Computed values

Mg3HgO4 (space group Pmm2)
functional: rSCAN
remark: doubtful: it includes the strain energy of another functional's geometry
formation energy from the elements: -2.19 eV atom⁻¹

CN5V6 (space group Amm2, #38), on the lattice of Ta6CN5
functional: DFT-HSE06
N(E) within ~0.4 eV of EF: 0.182 states/eV per atom

CaCuO2 (space group P4/mmm, #123), -1.5% uniaxial strain along [110]
functional: DFT-PBEsol
remark: without LO-TO splitting
ω_max(Γ): 623 cm-1
observed: CaCuO2 (infinite-layer, P4/mmm): highest zone-centre phonon 573 cm⁻¹ (film, 300 K, infrared reflectivity)

N4TaTi2Zr (space group I4/mmm, #139)
functional: DFT-HSE06
formation energy from the elements: -1.58 eV atom⁻¹

Hg3La2Sr (space group P4/mmm, #123)
functional: DFT-r2SCAN
mean atomic volume: 30.3 Å3/atom

CoGa2Nb (space group P4/mmm, #123), -2% uniaxial strain along [100]
functional: DFT-PBEsol
wavenumber of the lowest-lying optical phonon at the Brillouin zone centre (negative if imaginary): 122.3 cm-1

γ′-Ni3Al (space group Pm-3m)
functional: DFT-HSE06
N(E) within ~0.2 eV of EF: 0.216 states/eV per atom
DOS spin polarization near EF: 19.58 %
maximum local spin moment: 0.518 μB
observed: ordered moment 0.075 μB (cubic Cu3Au type (L1_2), for Ni, magnetisation)

PbRb2S4Zn2 (space group C2/m, #12)
functional: rSCAN
remark: doubtful: it includes the strain energy of another functional's geometry
formation energy from the elements: -1.04 eV atom⁻¹

FrNa2O4Ta (space group I-42m, #121)
functional: MS1
remark: doubtful
hole effective mass (harmonic mean over directions): 1.834 m0

BrCl5Cs2Sn (space group I4mm, #107)
functional: SCAN
mean atomic volume: 32.2 Å3/atom

KHg2-type Al2Sr
functional: PBEsol+SOC
N(E) within ~0.4 eV of EF: 0.367 states/eV per atom

Bi2Sn2Te5 (space group P-3m1, #164)
functional: rVV10
wavenumber of the lowest-lying optical phonon at the Brillouin zone centre (negative if imaginary): 24.18 cm-1